Measurements on MoTe2 (2H, P63/mmc) find a band gap of 0.88 eV (300 K, infrared measurement at ambient conditions). With r2SCAN + spin-orbit coupling, we obtain for MoTe2 in P-6m2 a r2SCAN gap with the coupling of 0.94 eV.
Calculations on SrHBr in No. 129 with r2SCAN + spin-orbit coupling yield a r2SCAN gap with the coupling of 4.24 eV.
With r2SCAN + spin-orbit coupling, we obtain for C13H15N3S in Cc a r2SCAN gap with the coupling of 2.84 eV.
With r2SCAN + spin-orbit coupling, we obtain for BaSb2S4 in No. 14 a r2SCAN gap with the coupling of 1.72 eV.
Calculations on TlHgAsS3 in No. 64 with r2SCAN + spin-orbit coupling yield a r2SCAN gap with the coupling of 1.51 eV.
Calculations on Li2PbTa2O7 in No. 139 with r2SCAN + spin-orbit coupling yield a r2SCAN gap with the coupling of 2.65 eV.
With r2SCAN + spin-orbit coupling, we obtain for Cs2KMg2F7 in No. 139 a r2SCAN gap with the coupling of 7.39 eV.
With r2SCAN + spin-orbit coupling, we obtain for NaPbIF2 in Cmcm a r2SCAN gap with the coupling of 2.75 eV.
Calculations on Sr2(PO4)I in No. 14 with r2SCAN + spin-orbit coupling yield a r2SCAN gap with the coupling of 4.69 eV.
With r2SCAN + spin-orbit coupling, we obtain for Ba2LaTaO6 in C2/m a r2SCAN gap with the coupling of 4.11 eV.
With r2SCAN + spin-orbit coupling, we obtain for Li3SnSiO4(BO3) in No. 11 a r2SCAN gap with the coupling of 4.50 eV.
With r2SCAN + spin-orbit coupling, we obtain for CsSrPS4 in No. 11 a r2SCAN gap with the coupling of 2.91 eV.
Calculations on K2SrTh2Mo6O24 in No. 2 with r2SCAN + spin-orbit coupling yield a r2SCAN gap with the coupling of 2.96 eV.
With r2SCAN + spin-orbit coupling, we obtain for C10H6F4I2N2S in No. 2 a r2SCAN gap with the coupling of 2.45 eV.
Calculations on CaMgZnF6 in P-31c with r2SCAN + spin-orbit coupling yield a r2SCAN gap with the coupling of 6.34 eV.
Calculations on CsN3S2O4 in No. 14 with r2SCAN + spin-orbit coupling yield a r2SCAN gap with the coupling of 3.04 eV.